{"formula": "HoP", "sg": "Fm-3m", "xc": "r2SCAN", "cell volume per atom [Å^3/atom]": 22, "expt.": "volume 22.19 Å³/atom (diffraction)"}
{"formula": "Cu3TaTe4", "sg": "P-43m", "xc": "r²SCAN+rVV10", "cell volume per atom [Å^3/atom]": 26}
{"formula": "V₃TeBr₄Cl₃", "sg": "P1, triclinic", "xc": "r²SCAN+U+rVV10", "cell volume per atom [Å^3/atom]": 26}
{"formula": "Li2PaBr6", "sg": "P-31m", "xc": "r²SCAN+rVV10", "cell volume per atom [Å^3/atom]": 29}
{"formula": "Ca₄Bi₁.₄₆₇Sb₀.₅₃₃O", "sg": "I4/mmm, tetragonal", "case": "random solid solution", "xc": "r²SCAN+rVV10", "cell volume per atom [Å^3/atom]": 26}
{"formula": "V2.25Fe0.75Se4", "sg": "C2/m", "case": "random alloy", "xc": "r2SCAN", "cell volume per atom [Å^3/atom]": 19}
{"formula": "TiSc₅N₆", "sg": "C2/m, monoclinic", "xc": "r2SCAN", "cell volume per atom [Å^3/atom]": 11}
{"formula": "Pb₀.₄₉₁Mg₀.₅₀₉S", "sg": "Fm3̄m, cubic", "case": "random solid solution", "xc": "r²SCAN+rVV10", "cell volume per atom [Å^3/atom]": 22}